Formula  Space group  Case  Method  Remark  Result  lab value
HfNbCN  #123  keeping the TiNbCN lattice  rev-vdW-DF2  -  average DOS within approximately ±0.2 eV of the Fermi level 0.317 states/eV per atom; average electron speed at the Fermi level 8.679 10⁵ m/s  -
Sn2SSe  R-3m  at 2 GPa  MACE-MPA-0 (machine-learned potential)  -  average volume per atom 26 A^3/atom  -
HfTi3Si4  Pm  -  DFT (PBEsol)  -  unit-cell parameter a 5.035 angstrom; b lattice parameter 3.654 angstrom; cell length c 6.563 angstrom; crystal density 5.976 g/cc; average nearest-neighbor distance ⟨dNN⟩ 2.492 angstrom; lattice angle β of the conventional cell 90.53 °  -
SiP2O7 (silicon pyrophosphate)  #176  P63 starting geometry  PBE+D3(BJ)  -  average volume per atom 12 A^3/atom  SiP2O7 (P21/c): volume = 11.01 Å³/atom (diffraction)
InAlO3  #155  (11-20) in-plane biaxial strain of -0.75%  DFT (PBE)  -  relative change in the (11-20) interplanar spacing 0.605 %  -
WMoSe4  -  free-standing 2D crystal, +0.75% in-plane uniaxial strain perpendicular to the shortest lattice vector  DFT (PBEsol)  without LO-TO splitting  highest Γ-point phonon frequency 342 1/cm  -
Mg2GeSiN4  #7  under uniaxial strain of +2.25% in the [100] direction, other dimensions fixed  DFT-LDA  -  average nearest-neighbor distance ⟨dNN⟩ 1.844 angstrom; minimum first-shell coordination distance d_min of N 1.746 angstrom; longest N bond length in the first coordination shell 2.122 angstrom  -
Rb3NbTe4  #121  -  DFT (PBE)  -  formation energy from the elements -0.7 eV per atom  -